Calculated properties

Calculations on Mg4N in Pm-3m with DFT (PBE) yield a calculated energy gap of 0.00 eV.
With DFT (PBEsol), we obtain for a sheet of BiPTa2O4S4 a calculated energy gap of 2.30 eV.
With LDA (VWN), we obtain for cubic diamond (carbon) a calculated energy gap of 4.12 eV. Measurements on it find a band gap of 5.45 eV (diamond).
With PW91, we obtain for PtTe in R-3m, #166 (+2% biaxial strain in the (0001) plane) a calculated energy gap of 0.00 eV. When unstrained PtTe (R-3m) is measured, the band gap is 0 eV (a metal, no gap).
Calculations on Cd2SSe in P-4m2, #115 (+1.5% biaxial strain in the (001) plane) with DFT (PBEsol) yield a calculated energy gap of 0.64 eV.
With DFT (PBE), we obtain for TiMo2Al in Fm-3m, #225 a calculated energy gap of 0.00 eV.
Calculations on Al2InGaO6 in P-6m2 with BLYP yield a calculated energy gap of 2.15 eV.
Calculations on TlGeBrI2 in Cm, #8 (on the lattice of CsGeBrI2) with PBEsol0 yield a calculated energy gap of 2.00 eV.
Calculations on Cd4S2TeSe in P4mm with HSEsol yield a calculated energy gap of 0.00 eV.
With GW (G₀W₀@PBE), we obtain for Ba2ZrTiO6 in Fm-3m, #225 a calculated energy gap of 3.80 eV. Experimentally, Ba2ZrTiO6 (alloy, Pm-3m) has a band gap of 3.3 eV (diffuse reflectance).
With LDA (VWN), we obtain for MoReS3Se in P-6m2, #187 a calculated energy gap of 0.00 eV.
Calculations on ZrAl in P4/mmm, #123 with revTPSS yield a calculated energy gap of 0.00 eV. Experimentally, ZrAl (Cmcm) has a band gap of 0 eV (metallic, no gap).
Calculations on Ti2CuNiAl8 in P4/mmm, #123 with r2SCAN meta-GGA yield a calculated energy gap of 0.00 eV.
With DFT-LDA, we obtain for Mg3S2Se in P-3m1, #164 (+1% biaxial strain in the (11-20) plane) a calculated energy gap of 1.78 eV.
With HSE06@PBE, we obtain for AgAlSSe in Cc (-1.5% biaxial strain in the (010) plane) a calculated energy gap of 2.58 eV.
Calculations on aluminium diboride in P6/mmm, #191 (-3% biaxial strain in the (0001) plane) with DFT (PBE) yield a calculated energy gap of 0.00 eV.
Calculations on Al3PAs2 in Cmc2_1, #36 with HSE06 hybrid DFT yield a calculated energy gap of 2.50 eV.
With DFT (PBE), we obtain for MgCd2HgSe4 in Pmm2, #25 (-1.5% uniaxial strain along [010]) a calculated energy gap of 0.46 eV.
Calculations on Hf3SnO8 in P-4m2 with WC yield a calculated energy gap of 2.61 eV.
Calculations on Ge3Si in P3m1, #156 (+3.6% uniaxial strain along [11-20], other dimensions held) with DFT (PBEsol) yield a calculated energy gap of 0.00 eV.
With RPBE, we obtain for a sheet of ScGe2SbS5 a calculated energy gap of 0.89 eV.
Calculations on antimony(V) fluoride in P6_3/mmc, #194 with optB88-vdW yield a calculated energy gap of 3.35 eV.
With HSE06@PBE, we obtain for GeSi3O8 in C2, #5 (at 8 GPa) a calculated energy gap of 6.80 eV.
Calculations on Al2NP in R3m, #160 (+3% biaxial strain in the (0001) plane) with HSE06 hybrid DFT yield a calculated energy gap of 0.40 eV.
With optB88-vdW, we obtain for WMo3Te8 in Imm2, #44 (-2.4% biaxial strain in the (001) plane) a calculated energy gap of 0.61 eV.
Calculations on CdHgZn2S4 in P3m1, #156 (-2% biaxial strain in the (0001) plane) with PBE+D3 yield a calculated energy gap of 0.65 eV.
Calculations on Nb2Cd3P4 in P-43m, #215 (on the lattice of Nb2Cd3As4) with MS2 yield a calculated energy gap of 0.00 eV.
Calculations on zinc-blende GaP in F-43m (at 3 GPa) with GW (G₀W₀@PBE) yield a calculated energy gap of 2.14 eV. As measured, GaP (F-43m) has a band gap of 2.24 eV (p-type).
With HSE06 hybrid DFT, we obtain for hafnium zirconate in I4_1md, #109 a calculated energy gap of 5.48 eV.
With DFT (PBE), we obtain for Co3NiSi4 in P21 (+4.5% biaxial strain in the (100) plane) a calculated energy gap of 0.00 eV.
With DFT (PBE), we obtain for Na3Bi2 in C2/c, #15 (+2.4% uniaxial strain along [100], other dimensions held) a calculated energy gap of 0.00 eV.
With PBE0, we obtain for GaAl3N4 in P3m1, #156 (+1.6% uniaxial strain along [0001]) a calculated energy gap of 5.43 eV. Experimentally, Al0.75Ga0.25N (alloy, wurtzite, P63mc) has a band gap of 5.25 eV (film, 300 K, deep-UV photoluminescence).